Task: estimate the r²SCAN result for Na2Li3(N3)5 (C2/m).
Answer: net spin moment 0.0 μB/atom

Q: What does r²SCAN give for tetragonal Zr$_{4}$Rh (I4/m)?
A: The formation energy from the elements is -0.3 eV per atom.

Q: What does GGA-PBE give for ferroelectric alpha-K$_{2}$ZnBr$_{4}$?
A: The atomic volume is 36 Å³/atom.
In the lab, K2ZnBr4 (P21) shows a volume of 32.63 Å³/atom (144 K, diffraction).

Q: What does r²SCAN+rVV10 give for CaPt(OH)6 (P-31c)?
A: The formation energy from the elements is -1.3 eV per atom.

Task: estimate the PBEsol+DMFT at 600 K, paramagnetic result for monoclinic MgVSi$_{2}$O$_{6}$ (C2/c).
Answer: largest instantaneous local magnetic moment along one axis from DMFT 3.01 μB, DMFT long-time local moment along one axis in the paramagnetic state, maximum over sites 2.9 μB and DMFT band gap in the paramagnetic phase 3.1 eV

Q: What does GGA-PBE give for CaNi5 (P6/mmm)?
A: The μ₀H_K within GGA-PBE is 9.5 T, the magnetic hardness factor in GGA-PBE is 3.80, the PBE upper limit on (BH)_max is 21 kJ/m³ and the magnetization μ_0M (PBE) is 0.33 T.

Q: What does GGA-PBE give for cubic SmRh$_{5}$ (F$\bar{4}$3m) (remark: 4f moments left out)?
A: The net spin moment is 0.0 μB/atom.

Task: estimate the r²SCAN result for tetragonal SnGe$_{2}$P$_{4}$ (I$\bar{4}$).
Answer: ρ 4.12 g/cm³, E$_{hull}$ (compound itself excluded from the hull) 62 meV per atom and cohesive energy 3.48 eV per atom

Task: estimate the r²SCAN result for hexagonal CsVI$_{3}$ (P6$_{3}$/mmc).
Answer: formation energy from the elements -1.3 eV per atom

Q: What does GGA-PBEsol give for monoclinic CuH$_{2}$F$_{4}$ (P2$_{1}$/c)?
A: The frontier d bandwidth W$_{d}$ is 1.40 eV, the magnitude of the largest tight-binding hopping matrix element of the frontier d bands is 0.188 eV, the dimensionality of the strong-hopping network is 2 and the frontier d-level spread is 0.38 eV.

Q: What does HSEsol give for MgIn2Te4 (I-4)?
A: The net spin moment is 0.0 μB/atom.

Q: What does r²SCAN+rVV10 give for tetragonal Mg$_{3}$PN (I4/mcm)?
A: The net spin moment is 0.0 μB/atom.

Task: estimate the r²SCAN+D4 result for AsSeI (P21/c).
Answer: net spin moment 0.0 μB/atom

Task: estimate the r²SCAN+U result for Ruddlesden–Popper Sr$_{3}$V$_{2}$O$_{7}$.
Answer: ρ 5.24 g/cm³

Q: What does HSE06 give for trigonal NaCaYF$_{6}$ (P3)?
A: The calculated smallest direct gap is 9.82 eV, the ρ is 3.99 g/cm³ and the E$_{hull}$ (compound itself excluded from the hull) is 0 meV per atom.

Task: estimate the r²SCAN result for Li2HfO3 (C2/c).
Answer: optical dielectric constant calculated with r2SCAN 3.72

Q: What does r²SCAN give for orthorhombic Y$_{2}$B$_{3}$C$_{2}$ (Cmmm)?
A: The atomic volume is 12 Å³/atom.
In experiments on it, the volume is 12.16 Å³/atom (diffraction).

Task: estimate the r²SCAN result for rhombohedral PdF$_{4}$ (R$\bar{3}$).
Answer: calculated band gap 0.0 eV

Q: What does r²SCAN give for cubic V$_{2}$FeH$_{6}$ (Fm$\bar{3}$m)?
A: The formation energy from the elements is -0.1 eV per atom.

Task: estimate the r²SCAN result for rhombohedral Sr$_{2}$BiAlO$_{6}$ (R$\bar{3}$).
Answer: formation energy from the elements -2.5 eV per atom

Task: estimate the r²SCAN+U result for orthorhombic Cs$_{4}$Ti$_{3}$F$_{12}$ (Immm).
Answer: formation energy from the elements -3.4 eV per atom

Q: What does GGA-PBE give for Ba4LaSbSe4 (P4/nmm)?
A: The net spin moment is 0.0 μB/atom.

Task: estimate the r²SCAN result for CsPdBr3 (Pm-3m).
Answer: bulk modulus K 40 GPa

Q: What does r²SCAN give for orthorhombic Ca$_{3}$Ir$_{8}$B$_{6}$ (Fmmm)?
A: The net spin moment is 0.0 μB/atom.